{"compound": "cubic Cs2SiH6", "space_group": "Fm-3m", "method": "r2SCAN+D3(BJ)", "volume [Å³ per atom]": 16.7}
{"compound": "orthorhombic silver dicyanamide (AgC2N3)", "space_group": "Pnma", "method": "r2SCAN", "volume [Å³ per atom]": 14.6, "measured": "volume = 14.53 Å³/atom (diffraction)"}